Calculated properties

crystal	symmetry	case	functional	remark	average volume per atom [Å^3/atom]	lab value
Ta3MoCo2Cu2	P4mm, No. 99	-	EAM (force field)	doubtful: it relaxed to a cell whose proportions differ from the given one's by over 8%	14	-
Sr2CuPd3P4	P-4m2, No. 115	-3% biaxial strain in the (001) plane	PET-OMat-S (machine-learned potential)	-	18	-
tetragonal CaTiO3 perovskite	-	+0.8% uniaxial strain along [100]	r²SCAN	-	11	unstrained CaTiO3 (I4/mcm): volume = 11.76 Å³/atom (298 K, diffraction)
RhCo3Ag3Pt	P-4m2, No. 115	-	r²SCAN	-	15	-
C10H10FeN4O10	P-1	-	r2SCAN+rVV10	-	10	volume = 10.39 Å³/atom (298 K, diffraction)
Fe4AuGeC2	P-6m2	-	rMS-RPBEl	-	11	-
Pd2Ni2In2BiSb	Pm, No. 6	-	PET-OMat-S (machine-learned potential)	-	20	-
scheelite CaWO4	-	+1% biaxial strain in the (100) plane	PBEsol	-	13	unstrained CaWO4 (I41/a): volume = 13.02 Å³/atom (298 K, diffraction)
C4Br4S3	P-1, No. 2	-	rVV10	-	22	-
Mn2Pd4InAs	R-3m, No. 166	-	r²SCAN	-	16	-
TaCu	P4/nmm	-	PBEsol	-	15	-
cubic perovskite BaNbO3	-	-2% biaxial strain in the (110) plane	rMS-RPBEl	-	14	unstrained BaNbO3 (Pm-3m): volume = 13.18 Å³/atom (diffraction)